Computed values

Compound, Space group, System, experiment, Theory, Remark, Result
Sc3InS6, R3, -, -, DD-RSH-CAM, -, calculated widest gap near the Fermi level 2.785 eV; calculated gap between filled and empty levels 2.785 eV
Br5CsMgRb2, "Immm, no. 71", -, -, DD-PBE0, -, calculated widest gap near the Fermi level 6.708 eV; calculated gap between filled and empty levels 6.708 eV
RhSbSe4, -, "I substituting for Se (next to 1 Rh and 2 Sb) in a sheet, 1 in 24", -, DFT-PBEsol, -, calculated widest gap near the Fermi level 0.643 eV; calculated gap between filled and empty levels 0.000 eV
MgS4Zn3, "I-42m, no. 121", -, "Zn0.75Mg0.25S (alloy, P63mc): band gap = 3.95 eV (film, 300 K, optical transmission)", r²SCAN0, -, calculated widest gap near the Fermi level 4.627 eV; calculated gap between filled and empty levels 4.627 eV
Ga7InP8, "R3m, no. 160", "Sb dopant on a P site (SbP) (site 8 of 8), 1/24 substitution", -, sX-LDA, -, calculated widest gap near the Fermi level 1.505 eV; calculated gap between filled and empty levels 1.505 eV
Li4SeO5, C2/c, "S substituting for Se, 1 in 4", -, DFT-HSE06, -, calculated widest gap near the Fermi level 4.627 eV; calculated gap between filled and empty levels 4.627 eV
Ga6Al2P7Sb, P1, -, -, DFT-HSE06, -, calculated widest gap near the Fermi level 1.489 eV; calculated gap between filled and empty levels 1.489 eV
cubic AsB, "F-43m, no. 216", "Ni dopant on a B site (NiB), 1/27 substitution", "undoped AsB (zincblende, F-43m): band gap = 1.82 eV", DFT-PBEsol, doubtful, calculated widest gap near the Fermi level 0.276 eV